Computed values

When η-AuSn4 (Ccce) (+1% biaxial strain in the (001) plane) is calculated with DFT-r2SCAN, the lattice constant a is 6.558 Å, the lattice constant b is 12.16 Å, the lattice constant c is 6.475 Å, the density is 8.644 g/cm³, the mean distance to the nearest neighbour is 2.901 Å and the shortest distance from Sn to its first shell of neighbours is 2.901 Å. As measured, AuSn4 (Ccce) has a = 6.547, b = 11.757, c = 6.496 Å (X-ray diffraction, on the paper's own axes). As measured, unstrained AuSn4 (η, PtSn4 type, Aea2) has a density of 9.2 g/cm³.
When LiAg2VS3Se (#8) is calculated with DFT-PBEsol, the lattice constant a is 8.118 Å, the lattice constant b is 8.303 Å, the lattice constant c is 6.126 Å, the density is 3.612 g/cm³, the mean distance to the nearest neighbour is 2.309 Å and the β of the conventional cell is 92.17 °.
When C4H12Br4FeP (#216) is calculated with r2SCAN+D3(BJ), the lattice constant a is 11.00 Å, the density is 2.329 g/cm³, the mean distance to the nearest neighbour is 1.407 Å, the shortest distance from Fe to its first shell of neighbours is 2.346 Å and the longest distance from Fe to its first shell of neighbours is 2.346 Å.
When NiCu2Sn4 (#166) is calculated with DFT-r2SCAN, the lattice constant a is 4.208 Å, the lattice constant c is 26.66 Å, the density is 8.052 g/cm³, the mean distance to the nearest neighbour is 2.582 Å, the shortest distance from Ni to its first shell of neighbours is 2.486 Å and the longest distance from Ni to its first shell of neighbours is 2.663 Å.
When Pt3SeS3Te2 (#156) (P3m1 order with 0% unlike pairs) is calculated with r2SCAN+D3(BJ), the lattice constant a is 3.750 Å, the lattice constant c is 15.33 Å, the density is 9.034 g/cm³ and the mean distance to the nearest neighbour is 2.508 Å.
We ran DFT-PBEsol on GdPdAl (P-62m) and found that its lattice constant a is 7.134 Å, its lattice constant c is 4.016 Å, its density is 8.180 g/cm³ and its mean distance to the nearest neighbour is 2.765 Å. Measurements on GdPdAl (P-62m) find a = 7.2, c = 4.027 Å (295 K, XRD).
We ran DFT-r2SCAN on NiRu3Co2 (#38) (+3% biaxial strain in the (100) plane) and found that its lattice constant a is 4.060 Å, its lattice constant b is 2.708 Å, its lattice constant c is 13.90 Å, its density is 10.42 g/cm³, its mean distance to the nearest neighbour is 2.545 Å and its shortest distance from Ru to its first shell of neighbours is 2.543 Å.
We ran HSE06+D3 on C9H8ClNO3 (#2) (at 3 GPa) and found that its lattice constant a is 6.301 Å, its lattice constant b is 7.058 Å, its lattice constant c is 10.41 Å, its density is 1.768 g/cm³, its mean distance to the nearest neighbour is 1.162 Å and its shortest distance from N to its first shell of neighbours is 1.269 Å. Measurements on C9H8ClNO3 (P-1) find a = 6.796, b = 7.386, c = 10.817 Å (single crystal, 120 K, single-crystal X-ray diffraction, on the paper's own axes).
We ran DFT-r2SCAN on PbHfSiO5 (C2/c) (+0.75% biaxial strain in the (100) plane) and found that its lattice constant a is 6.919 Å, its lattice constant b is 9.272 Å, its lattice constant c is 7.549 Å, its density is 7.469 g/cm³, its mean distance to the nearest neighbour is 1.822 Å and its shortest distance from O to its first shell of neighbours is 1.637 Å.
We ran DFT-r2SCAN on Mg3CdIr4Rh4Al4 (P-43m) and found that its lattice constant a is 6.094 Å, its density is 10.81 g/cm³ and its mean distance to the nearest neighbour is 2.623 Å.
We ran DFT-r2SCAN on Au3Cu2 (#164) (+2.4% uniaxial strain along [11-20]) and found that its lattice constant a is 4.209 Å, its lattice constant c is 5.237 Å, its density is 14.53 g/cm³, its mean distance to the nearest neighbour is 2.591 Å, its shortest distance from Au to its first shell of neighbours is 2.590 Å and its longest distance from Au to its first shell of neighbours is 3.131 Å.
When NaCu2VS4 (#111) is calculated with DFT-HSE06, the lattice constant a is 5.441 Å, the lattice constant c is 6.864 Å, the density is 2.691 g/cm³, the mean distance to the nearest neighbour is 2.281 Å, the shortest distance from S to its first shell of neighbours is 2.168 Å and the longest distance from S to its first shell of neighbours is 2.305 Å.